Task: estimate the PBEsol result for alpha-KHF2 in I4/mcm (at 8 GPa).
Answer: bulk modulus 68 GPa
Measurements on KHF2 (I4/mcm) at ambient pressure find a bulk modulus of 25.1 GPa (powder).

Q: What does optB88-vdW give for rock salt TiC in Fm-3m (+1.6% biaxial strain in the (001) plane, other dimensions held)?
A: The resistivity times mean free path, ρλ (along c) is 25.63 10⁻¹⁶ Ω m².

Task: estimate the PBEsol result for RhPt in P4/mmm.
Answer: density 17.37 g/cm³, mean distance to the nearest neighbour 2.719 Å, mean distance from Pt to its 12 nearest neighbours 2.721 Å and mean distance from Rh to its 12 nearest neighbours 2.721 Å

Task: estimate the GW (G0W0 from PBE) result for 2H-SnS2 in P-3m1 (at 1.5 GPa).
Answer: theoretical band gap 1.7 eV
As measured, SnS2 (2H, P-3m1) at ambient pressure has a band gap of 2.2 eV (indirect).

Q: What does r²SCAN+D3(BJ) give for MgO in Fm-3m (-2.4% biaxial strain in the (001) plane)?
A: The energy relative to the unstrained cell is 14.14 meV/atom and the mean in-plane stress, positive in tension is -10.66 GPa.

Task: estimate the PET-OMat-S (machine-learned potential) result for zinc-blende ZnS in F-43m (+1.5% uniaxial strain along [001]).
Answer: mean lattice thermal conductivity at 300 K 32.32 W/(m K), lattice thermal conductivity across the c axis at 300 K 31.39 W/(m K), lattice thermal conductivity along the c axis at 300 K 34.18 W/(m K) and mean lattice thermal conductivity at 300 K with a single isotope of each element 35.77 W/(m K)
Experiment gives unstrained ZnS (F-43m) a thermal conductivity of 27 W/(m K) (m-ZnS grade). Experiment gives unstrained ZnS (sphalerite, F-43m) a thermal conductivity of 26.6 W/(m K) (single crystal, 273 K).

Task: estimate the PBEsol+D3(BJ) result for beta-Li3Sb (-1.6% biaxial strain in the (001) plane).
Answer: mean electron effective mass 0.36 m_e

Task: estimate the PET-OMat-S (machine-learned potential) result for GaInBP3 in Imm2.
Answer: bulk modulus 88 GPa

Task: estimate the HSE06@PBE result for GaBP2 in P-4m2.
Answer: theoretical band gap 1.1 eV

Q: What does r2SCAN give for fcc Ti (at 4 GPa)?
A: The density of states within about 0.2 eV of the Fermi level is 1.504 states/eV per atom, the mean Fermi velocity is 3.670 10⁵ m/s, the Drude plasma energy (mean over directions) is 5.888 eV and the resistivity times mean free path, ρλ (mean over directions) is 5.676 10⁻¹⁶ Ω m².
In the lab, Ti (P63/mmc) at ambient pressure shows a plasma energy of 2.52 eV (Drude fit by eye to infrared optical constants).

Task: estimate the PBEsol result for rhombohedral Al4C3 in R-3m (at 20 GPa).
Answer: bulk modulus 239 GPa
In the lab, Al4C3 (R-3m) at ambient pressure shows a bulk modulus of 233 GPa.

Task: estimate the PET-OMAD-S (machine-learned potential) result for NbHf3C4 in Pm-3m.
Answer: bulk modulus 248 GPa